Calculated properties

With HSE06, we obtain for LiBO2 [I-42d] (temperature: 300) a lattice thermal conductivity along c at 300 K by the Boltzmann equation in HSE06 of 38.12 W/(m K).
Calculations on AlGa12InN14 [P3, no. 143] with AMSET (r²SCAN's bands fitted to HSE06's, with spin-orbit coupling) yield a mobility of holes at 300 K by AMSET of 69 cm²/(V s), a peak power factor with holes at 300 K by AMSET of 29.4 μW/(cm K²), a Seebeck coefficient with 10¹⁹ holes per cm³ at 300 K by AMSET of 395 μV/K, a peak figure of merit with holes at 300 K for an assumed lattice of 0.51, a mobility of holes at 300 K by AMSET along the second-best axis of 74 cm²/(V s) and a rate at which polar phonons scatter holes in the pure crystal at 300 K of 11.0 per ps.
Calculations on PtNiCo [P3112, no. 151] with r2SCAN yield a largest atomic moment of 2.11 μB, a magnetisation of 0.96 T, a size of the spin polarisation at Fermi level of 64 % and a lead of parallel spins over the best other order of 91 meV per magnetic atom.
With r2SCAN, we obtain for K2BaO [P4/nmm] a shear modulus of 5 GPa and a Young's modulus of 13 GPa.
Calculations on Ni3BaO6 [C2/m, no. 12] with r2SCAN yield a net moment of 0.00 μB per atom.
Calculations on Cu2O3 [R-3c, no. 167] with r²SCAN+U yield a density of 6.18 g/cm³ and an energy above competing phases of 168 meV/atom.
Calculations on the (100) surface of Zn2RbSb2 [Pnma, no. 62] with r2SCAN yield a surface energy of 0.31 J/m².
Calculations on the (100) surface of W3In2O12 [Pbcn, no. 60] with r2SCAN yield an ionization potential of 8.26 eV.
With r²SCAN, with independent particles, we obtain for TaSc3C2N2 [R-3m, no. 166] a film's extinction coefficient k at 248 nm of 1.57 and a film's refractive index n at 248 nm of 2.65.
Calculations on In4Te2S [P2/m, no. 10] with HSE06 yield a calculated band gap of 0.38 eV.
Calculations on the (110) surface of fluorite TiO2 with r2SCAN yield an ionization potential of 6.08 eV. As measured, TiO2 (P42/mnm) has an ionisation energy of 8 eV ((110) face).
With Meep, on r²SCAN with the gap of HSE06, we obtain for Ru2TiZrTe2 [P-4m2, no. 115] a wire-grid extinction ratio at 365 nm of 51.9 dB and a wire-grid transmittance at 365 nm of 56 %.
Calculations on KNaLaAgB2O6 [P21/c, no. 14] with HSE06 yield a net moment of 0.00 μB per atom.
With HSE06, we obtain for Mg2Sr2Sb3 [C2/m, no. 12] a calculated least direct gap of 0.88 eV.
With r2SCAN, we obtain for Ni3Co2Fe [Cmmm, no. 65] a net moment of 1.46 μB per atom.
Calculations on Mg4B4O [P-3m1, no. 164] with r2SCAN yield a density of 2.65 g/cm³, an energy above competing phases of 65 meV/atom, a cohesive energy of 4.54 eV/atom and a states at Fermi level of 0.24 per eV per atom.